Calculations on Mn3Fe3GaGe (space group P4mm) (+2.25% biaxial strain in the (001) plane) with DFT (PBEsol) yield a near-Fermi-level density of states (DOS, window half-width ≈ 0.2 eV) of 0.807 states/eV per atom, a spin polarization P close to the Fermi level of 25.37 % and a maximum atom-resolved spin moment of 2.154 μB.
Calculations on hexagonal close-packed calcium (relaxed from hcp) with DFT (PBEsol) yield a near-Fermi-level density of states (DOS, window half-width ≈ 0.2 eV) of 1.182 states/eV per atom, an unscreened plasma energy averaged over polarisation directions of 3.220 eV, a basal-plane Drude plasma energy ħω_p of 2.895 eV, a bare c-axis plasma frequency ωp,c of 3.789 eV, a direction-averaged ρλ of 21.62 10⁻¹⁶ Ω m² and a ρλ perpendicular to the c-axis of 26.43 10⁻¹⁶ Ω m².
With DFT (PBE), we obtain for fcc aluminum a near-Fermi-level density of states (DOS, window half-width ≈ 0.2 eV) of 0.384 states/eV per atom, a mean Fermi speed of 15.10 10⁵ m/s, a G_VRH of 31.07 GPa, a Hill-averaged Young's modulus of 82.47 GPa, an elastic stiffness constant C11 of 114.2 GPa and an elastic stiffness constant C12 of 62.35 GPa. As measured, it has a shear modulus of 26.2 GPa (high purity, annealed), a Young's modulus of 68.9 GPa (fcc, 298 K), a C11 of 107 GPa (cubic, single crystal, 298 K) and a C12 of 62.6 GPa (single crystal, 293 K, ultrasonic).
Calculations on Sn8AuPd (space group No. 21) (+1.5% equibiaxial strain in (001)) with WC yield a near-Fermi-level density of states (DOS, window half-width ≈ 0.2 eV) of 0.443 states/eV per atom.
Calculations on CuAuBr2 (space group R-3m) with SCAN yield a near-Fermi-level density of states (DOS, window half-width ≈ 0.2 eV) of 0.281 states/eV per atom and a mean Fermi speed of 2.620 10⁵ m/s.
With DFT (PBEsol), we obtain for B20 MnSi (space group P213) a near-Fermi-level density of states (DOS, window half-width ≈ 0.2 eV) of 0.678 states/eV per atom, a spin polarization P close to the Fermi level of -38.28 % and a maximum atom-resolved spin moment of 0.963 μB. When it is measured, the ordered moment is 0.4 μB (cubic B20, for Mn, 0 K).
Calculations on YGa2 (space group P6/mmm) with DFT (PBE) yield a near-Fermi-level density of states (DOS, window half-width ≈ 0.2 eV) of 0.418 states/eV per atom and a mean Fermi speed of 6.371 10⁵ m/s.
Calculations on Al5CuAg4 (space group No. 187) (applied [11-20]–[0001] shear of +1.12%) with DFT-LDA yield a near-Fermi-level density of states (DOS, window half-width ≈ 0.2 eV) of 0.263 states/eV per atom, an energy relative to the unstrained structure of 0.262 meV per atom and a shear component of the stress tensor of 0.473 GPa.